First-principles data

With MACE-MPA-0 (machine-learned potential), we obtain for antifluorite lithium sulphide a volume of 15.7 Å³ per atom. In experiments on it, the volume is 15.62 Å³/atom (diffraction).

With Stillinger-Weber (force field), we obtain for orthorhombic ZnHg2STe2 in #44 a volume of 28.6 Å³ per atom.

Calculations on trigonal CdZn3Cl6Br2 in #156 with PBE+D3(BJ) yield a volume of 23.2 Å³ per atom.

With DFT (r2SCAN), we obtain for KLiBi2O6 in R32 a volume of 13.7 Å³ per atom.

With GFN1-xTB (tight binding), we obtain for InGa5As6 in P3m1 a volume of 24.2 Å³ per atom.

With DFT (LDA), we obtain for rhombohedral GeSb2Se4 in #160 a volume of 24.3 Å³ per atom.

Calculations on tetragonal tin silicide (Sn7Si) in #121 with PET-OMAD-S (machine-learned potential) yield a volume of 25.5 Å³ per atom.

Calculations on trigonal Ga3In3SbP5 in #157 with DFT-PBEsol yield a volume of 23.9 Å³ per atom.

With SevenNet-l3i5 (machine-learned potential), we obtain for tetragonal scandium gallium aluminum nitride (ScGaAl2N4) in #99 a volume of 9.6 Å³ per atom.

With PET-OMat-S (machine-learned potential), we obtain for Rh2CoNiTi3Al in Amm2 a volume of 14.0 Å³ per atom.

With DFT (r2SCAN), we obtain for monoclinic In2BrCl in #6 a volume of 31.1 Å³ per atom.

Calculations on YScTa2O8 in P2 with DFT-PBEsol yield a volume of 12.1 Å³ per atom.

With EAM (force field), we obtain for B11 AgZr in #129 (remark: doubtful: it relaxed to a cell whose proportions differ from the given one's by over 8%) a volume of 20.4 Å³ per atom. Experiment gives it a volume of 19.85 Å³/atom (diffraction).

With DFT-PBEsol, we obtain for orthorhombic In5P2Sb3 in #44 a volume of 30.5 Å³ per atom.

With MACE-MPA-0 (machine-learned potential), we obtain for PtCoNi2Si4 in Pm a volume of 12.8 Å³ per atom.

Calculations on trigonal titanium tin oxide (TiSn3O8) in #156 with MACE-MPA-0 (machine-learned potential) yield a volume of 28.7 Å³ per atom.

Calculations on rhombohedral Ti2Hf2CN3 in #166 with DFT-PBE yield a volume of 10.9 Å³ per atom.

Calculations on zinc-blende ScN in F-43m with MS2 yield a volume of 14.7 Å³ per atom. When ScN (Fm-3m) is measured, the volume is 11.46 Å³/atom (diffraction).

Calculations on cubic BST50 (BaSrTi2O6) in #225 with DFT-PBE yield a volume of 12.7 Å³ per atom.

With CHGNet 0.3.0+D3(BJ) (machine-learned potential), we obtain for orthorhombic GeSiO4 in #65 a volume of 8.7 Å³ per atom.

With DFT-PBEsol, we obtain for triclinic Ge2SnSiO8 in #1 a volume of 17.1 Å³ per atom.

With PET-OMat-S+D3(BJ) (machine-learned potential), we obtain for BiAsSb2S6 in Cm a volume of 23.6 Å³ per atom.

Calculations on trigonal gallium aluminum phosphide (GaAlP2) in #156 with PBE+D3(BJ) yield a volume of 20.5 Å³ per atom.

With GFN1-xTB (tight binding), we obtain for triclinic Ga6In2P6SbAs in #1 a volume of 23.8 Å³ per atom.

Calculations on orthorhombic intermetallic CoCuAl2 in #65 with DFT (LDA) yield a volume of 13.6 Å³ per atom.

Calculations on orthorhombic hafnium orthosilicate (HfSiO4) in #65 with PET-OMAD-S (machine-learned potential) yield a volume of 10.1 Å³ per atom. Experiment gives HfSiO4 (I41/amd) a volume of 10.73 Å³/atom (diffraction).

Calculations on hexagonal calcium copper phosphide (CaCuP) in #194 with DFT-PBEsol yield a volume of 17.8 Å³ per atom.

Calculations on rhombohedral aluminium sulfide (Al2S3) in #167 with WC yield a volume of 17.4 Å³ per atom.

With PET-OMAD-S (machine-learned potential), we obtain for CsCl-type rubidium bromide in #221 a volume of 33.8 Å³ per atom. Measurements on RbBr (Fm-3m) find a volume of 40.65 Å³/atom (diffraction).

With PET-OMat-S (machine-learned potential), we obtain for trigonal SnPb2SeTe2 in #164 a volume of 32.8 Å³ per atom.

With DFT-PBE, we obtain for tetragonal NiPtGeSi in #99 a volume of 14.3 Å³ per atom.

With PBE+D3(BJ), we obtain for trigonal Ga9In3TeSe2S9 in #157 a volume of 24.0 Å³ per atom.